When Ta<sub>4</sub>V<sub>2</sub>Ge<sub>5</sub> in Ibam is calculated with DFT (r2SCAN), the crystal density is 11.65 g/cm3, the ⟨d<sub>NN</sub>⟩ is 2.576 Å, the lattice parameter a is 7.923 Å, the cell parameter along the b axis is 16.85 Å, the unit-cell edge length c is 5.077 Å and the average Ta-site bond length (first coordination sphere) is 2.868 Å. We ran r2SCAN+D3(BJ) on SrCaBi<sub>4</sub>O<sub>8</sub> in Cm and found that its crystal density is 7.458 g/cm3, its ⟨d<sub>NN</sub>⟩ is 2.120 Å, its lattice parameter a is 19.10 Å, its cell parameter along the b axis is 4.292 Å, its unit-cell edge length c is 5.944 Å and its conventional unit cell angle β is 94.16 degrees. When Mg<sub>2</sub>Pd<sub>6</sub>B in Fm-3m (+3% uniaxial deformation along [110]) is calculated with DFT (r2SCAN), the crystal density is 8.767 g/cm3, the ⟨d<sub>NN</sub>⟩ is 2.241 Å, the minimum first-shell coordination distance d<sub>min</sub> of Mg is 2.840 Å, the largest Mg–ligand distance in the first coordination shell is 2.936 Å and the mean lateral strain ε<sub>lat</sub> is -0.977 %. We ran DFT-PBEsol on Cs<sub>2</sub>MgI<sub>4</sub> in P2<sub>1</sub>/m and found that its crystal density is 4.000 g/cm3, its ⟨d<sub>NN</sub>⟩ is 3.024 Å, its lattice parameter a is 7.888 Å, its cell parameter along the b axis is 8.248 Å, its unit-cell edge length c is 10.82 Å and its conventional unit cell angle β is 109.8 degrees. We ran hybrid DFT (HSE06) on Na2TaVS4 in P-6 and found that its crystal density is 5.002 g/cm3, its ⟨d<sub>NN</sub>⟩ is 2.506 Å, its lattice parameter a is 5.758 Å and its unit-cell edge length c is 14.09 Å. We ran DFT-PBEsol on CsNa2PO4 in I-42m and found that its crystal density is 3.657 g/cm3, its ⟨d<sub>NN</sub>⟩ is 1.936 Å, its lattice parameter a is 5.734 Å, its unit-cell edge length c is 7.565 Å and its average nearest-neighbor distance at the 4-coordinate P site is 1.562 Å. When Tl2MnF4 in I4/mmm is calculated with DFT (r2SCAN), the crystal density is 7.328 g/cm3, the ⟨d<sub>NN</sub>⟩ is 2.284 Å, the lattice parameter a is 4.202 Å, the unit-cell edge length c is 13.85 Å and the average nearest-neighbor distance at the 9-coordinate Tl site is 2.940 Å. When CsMnSb in P4/nmm is calculated with DFT-PBEsol, the crystal density is 5.381 g/cm3, the ⟨d<sub>NN</sub>⟩ is 3.036 Å, the lattice parameter a is 4.585 Å, the unit-cell edge length c is 9.091 Å and the average nearest-neighbor distance at the 18-coordinate Cs site is 4.152 Å. As measured, it has a = 4.762 Å (powder, 10 K, neutron diffraction). We ran DFT (r2SCAN) on MoRu<sub>8</sub> in I4/mmm (remark: doubtful) and found that its crystal density is 12.06 g/cm3. We ran DFT-PBEsol on Cu<sub>2</sub>SnSb in Amm2 and found that its crystal density is 8.414 g/cm3, its ⟨d<sub>NN</sub>⟩ is 2.584 Å, its lattice parameter a is 4.011 Å, its cell parameter along the b axis is 3.805 Å, its unit-cell edge length c is 9.506 Å and its average nearest-neighbor distance at the 8-coordinate Cu site is 2.719 Å. We ran DFT-PBEsol on Ni3Rh5 in P4/mmm and found that its crystal density is 11.56 g/cm3, its ⟨d<sub>NN</sub>⟩ is 2.554 Å, its lattice parameter a is 2.641 Å, its unit-cell edge length c is 14.22 Å and its average nearest-neighbor distance at the 12-coordinate Ni site is 2.583 Å. When W<sub>3</sub>NP in I4/mcm is calculated with DFT (r2SCAN), the crystal density is 15.05 g/cm3, the ⟨d<sub>NN</sub>⟩ is 2.154 Å, the lattice parameter a is 5.666 Å, the unit-cell edge length c is 8.201 Å and the average nearest-neighbor distance at the 2-coordinate W site is 2.091 Å. We ran DFT (r2SCAN) on NbMoO<sub>5</sub> in Pmma and found that its crystal density is 5.166 g/cm3, its ⟨d<sub>NN</sub>⟩ is 1.898 Å, its lattice parameter a is 7.448 Å, its cell parameter along the b axis is 3.812 Å, its unit-cell edge length c is 6.087 Å and its average nearest-neighbor distance at the 6-coordinate Nb site is 1.976 Å. When MgGa2GeO6 in R3 is calculated with DFT (r2SCAN), the crystal density is 5.704 g/cm3, the ⟨d<sub>NN</sub>⟩ is 1.912 Å, the lattice parameter a is 4.983 Å, the unit-cell edge length c is 13.50 Å and the average nearest-neighbor distance at the 6-coordinate Ge site is 1.910 Å. We ran DFT (r2SCAN) on Pb2LaNbO6 in C2/m and found that its crystal density is 7.918 g/cm3, its ⟨d<sub>NN</sub>⟩ is 2.126 Å, its lattice parameter a is 10.05 Å, its cell parameter along the b axis is 5.898 Å, its unit-cell edge length c is 6.284 Å and its conventional unit cell angle β is 123.3 degrees. We ran DFT-PBEsol on CoAgSn<sub>6</sub> in R-3 and found that its crystal density is 7.740 g/cm3, its ⟨d<sub>NN</sub>⟩ is 2.522 Å, its lattice parameter a is 6.350 Å, its unit-cell edge length c is 16.20 Å and its average nearest-neighbor distance at the 6-coordinate Ag site is 2.831 Å.